DFT results

- GdRh2Si2 (I4/mmm, No. 139): r2SCAN+D3 longitudinal wave velocity v_l 5.99 km/s, S-wave velocity V_S 3.48 km/s, Θ_D 453 K
- A15 Cr3Ir: BLYP longitudinal wave velocity v_l 5.31 km/s, S-wave velocity V_S 2.83 km/s, Θ_D 395 K; vs observed: Debye temperature = 449 K (A15)
- half-Heusler ZrCoSb: revPBE longitudinal wave velocity v_l 5.42 km/s, S-wave velocity V_S 3.11 km/s, Θ_D 383 K; vs observed: longitudinal speed of sound = 5.545 km/s (polycrystal, 96% dense, ultrasonic pulse-echo), transverse speed of sound = 3.144 km/s (half-Heusler, ceramic), Debye temperature = 392 K (polycrystal, from elastic constants, from speeds of sound)
- rock-salt VO (Fm-3m): PBE+U longitudinal wave velocity v_l 7.28 km/s, S-wave velocity V_S 4.17 km/s, Θ_D 618 K; vs observed: Debye temperature = 614 K
- chalcopyrite CuGaSe2 (I-42d): revPBE longitudinal wave velocity v_l 4.20 km/s, S-wave velocity V_S 2.31 km/s, Θ_D 266 K; vs observed: Debye temperature = 275 K (chalcopyrite)
- Mo (Im-3m): r2SCAN+D3 longitudinal wave velocity v_l 6.66 km/s, S-wave velocity V_S 3.57 km/s, Θ_D 475 K; vs observed: longitudinal speed of sound = 6485 m/s (bcc, polycrystal), transverse speed of sound = 3350 m/s, or 3.35 km/s (bcc), Debye temperature = 440 K (calorimetric, enriched isotope Mo-100, ac calorimetry)
- L12 YbIn3: revPBE longitudinal wave velocity v_l 2.90 km/s, S-wave velocity V_S 1.69 km/s, Θ_D 187 K
- Ba4Ag3Ge20 (Pm-3n): BLYP longitudinal wave velocity v_l 3.36 km/s, S-wave velocity V_S 1.66 km/s, Θ_D 186 K; vs observed: Debye temperature = 240 K (type-I clathrate, diffraction, single-crystal XRD ADPs)
- TiRh (P4/mmm, No. 123): vdW-DF3-opt2 longitudinal wave velocity v_l 5.62 km/s, S-wave velocity V_S 2.44 km/s, Θ_D 335 K; vs observed: TiRh (phase not stated): Debye temperature = 383 K (calorimetric)
- pyrite-type PtSb2 (Pa-3, No. 205): PBEsol longitudinal wave velocity v_l 4.36 km/s, S-wave velocity V_S 2.42 km/s, Θ_D 282 K; vs observed: Debye temperature = 325 K (single crystal, 300 K, calorimetric, approximate, heat capacity)
- 1T-NiTe2: vdW-DF-cx longitudinal wave velocity v_l 3.74 km/s, S-wave velocity V_S 2.03 km/s, Θ_D 236 K
- LuNi2B2C (I4/mmm): r2SCAN longitudinal wave velocity v_l 6.03 km/s, S-wave velocity V_S 3.11 km/s, Θ_D 468 K; vs observed: Debye temperature = 360 K (calorimetric, specific heat)
- NaCl-type KI: BLYP longitudinal wave velocity v_l 2.41 km/s, S-wave velocity V_S 1.38 km/s, Θ_D 123 K; vs observed: longitudinal speed of sound = 2.498 km/s (rock salt, single crystal, 300 K, Hill average of single-crystal constants, ultrasonic pulse), transverse speed of sound = 1.375 km/s (rock salt, single crystal, 300 K, Hill average of single-crystal constants, ultrasonic pulse), Debye temperature = 131 K (NaCl structure, 298 K, from elastic constants)
- tetragonal SrMoO4: MS2 longitudinal wave velocity v_l 5.04 km/s, S-wave velocity V_S 2.74 km/s, Θ_D 370 K; vs observed: longitudinal speed of sound = 5.106 km/s (298 K, Hill average from single-crystal elastic constants, ultrasonic pulse), transverse speed of sound = 2.83 km/s (298 K, Hill average from single-crystal elastic constants, ultrasonic pulse), Debye temperature = 252 K (scheelite, from elastic constants)
- BiCuOSe (P4/nmm, No. 129): optB88-vdW longitudinal wave velocity v_l 3.74 km/s, S-wave velocity V_S 1.89 km/s, Θ_D 240 K; vs observed: longitudinal speed of sound = 3290 m/s, transverse speed of sound = 1900 m/s, or 1.9 km/s, Debye temperature = 243 K (polycrystal, from elastic constants, from ultrasonic speeds of sound)
- monoclinic CsH2PO4 (P2_1/m, No. 11): PBEsol longitudinal wave velocity v_l 3.39 km/s, S-wave velocity V_S 1.77 km/s, Θ_D 223 K
- AlAs: rVV10 longitudinal wave velocity v_l 5.75 km/s, S-wave velocity V_S 3.34 km/s, Θ_D 380 K; vs observed: longitudinal speed of sound = 5.7 km/s (approximate, derived from GaAs/AlAs superlattice line frequencies with elastic model, along growth axis, Raman folded acoustic phonons), Debye temperature = 400 K (sphalerite)
- alpha-Bi: PBE+D3 longitudinal wave velocity v_l 2.54 km/s, S-wave velocity V_S 1.37 km/s, Θ_D 135 K; vs observed: longitudinal speed of sound = 2200 m/s (polycrystal), transverse speed of sound = 1.1 km/s (293 K, isotropic solid), Debye temperature = 120 K (rhombohedral, calorimetric)
- CaMn2O4 marokite: SCAN longitudinal wave velocity v_l 7.01 km/s, S-wave velocity V_S 4.07 km/s, Θ_D 605 K
- hexagonal MgB2: LAK longitudinal wave velocity v_l 11.2 km/s, S-wave velocity V_S 7.02 km/s, Θ_D 1060 K; vs observed: Debye temperature = 750 K (calorimetric, from zero-field background analysis, specific heat)
- V (Im-3m, No. 229): PBEsol longitudinal wave velocity v_l 6.14 km/s, S-wave velocity V_S 2.35 km/s, Θ_D 328 K; vs observed: longitudinal speed of sound = 6023 m/s, or 6.023 km/s (293 K), transverse speed of sound = 2805 m/s (bcc, polycrystal), Debye temperature = 382 K (bcc, calorimetric, purity above 99.99%, low-temperature specific heat)
- RbC8 (Fddd, No. 70): vdW-DF-cx longitudinal wave velocity v_l 8.83 km/s, S-wave velocity V_S 5.28 km/s, Θ_D 356 K; vs observed: Debye temperature = 361.9 K (calorimetric, low-temperature calorimetry)
- Tl-2212 (Tl2Ba2CaCu2O8): r2SCAN+U longitudinal wave velocity v_l 4.73 km/s, S-wave velocity V_S 2.62 km/s, Θ_D 351 K; vs observed: Debye temperature = 250 K (calorimetric, low-temperature limit, approximate)
- Cu: LDA longitudinal wave velocity v_l 5.33 km/s, S-wave velocity V_S 2.58 km/s, Θ_D 382 K; vs observed: longitudinal speed of sound = 5010 m/s (298 K, rolled), transverse speed of sound = 2.26 km/s (293 K, isotropic solid), Debye temperature = 343 K (compiled low-temperature limit)
- berthierite (FeSb2S4): rev-vdW-DF2 longitudinal wave velocity v_l 4.32 km/s, S-wave velocity V_S 2.43 km/s, Θ_D 295 K; vs observed: Debye temperature = 247 K (orthorhombic berthierite, ceramic, calorimetric, heat capacity below 6 K)
- gamma-CuI: r2SCAN longitudinal wave velocity v_l 3.36 km/s, S-wave velocity V_S 1.68 km/s, Θ_D 184 K; vs observed: longitudinal speed of sound = 2.797 km/s (zincblende, single crystal, 300 K, Hill average of single-crystal constants, ultrasonic pulse), Debye temperature = 181 K (zincblende)
- alpha-Ta: optB88-vdW longitudinal wave velocity v_l 4.08 km/s, S-wave velocity V_S 1.86 km/s, Θ_D 237 K; vs observed: longitudinal speed of sound = 4.15 km/s (ultrasonic), transverse speed of sound = 2.066 km/s (cubic, 0 K), Debye temperature = 247 K
- spinel FeCr2S4 (Fd-3m, No. 227): LDA longitudinal wave velocity v_l 5.67 km/s, S-wave velocity V_S 3.01 km/s, Θ_D 403 K; vs observed: Debye temperature = 250 K (cubic spinel, Moessbauer Debye temperature, Moessbauer spectroscopy)
- potassium blue bronze (K3Mo10O30): rVV10 longitudinal wave velocity v_l 4.95 km/s, S-wave velocity V_S 2.93 km/s, Θ_D 369 K; vs observed: K0.30MoO3 (alloy, C2/m): Debye temperature = 320 K (calorimetric, low-temperature specific heat)
- erbium aluminum garnet (Er3Al5O12): SCAN longitudinal wave velocity v_l 7.36 km/s, S-wave velocity V_S 4.22 km/s, Θ_D 637 K; vs observed: Debye temperature = 630 K
- Ir: PBE+D3 longitudinal wave velocity v_l 5.56 km/s, S-wave velocity V_S 3.26 km/s, Θ_D 444 K; vs observed: longitudinal speed of sound = 5380 m/s (fcc, 293 K), transverse speed of sound = 3050 m/s (fcc), Debye temperature = 420 K (calorimetric, limit T to 0 K)
- perovskite SmCrO3: rev-vdW-DF2 longitudinal wave velocity v_l 6.53 km/s, S-wave velocity V_S 3.53 km/s, Θ_D 521 K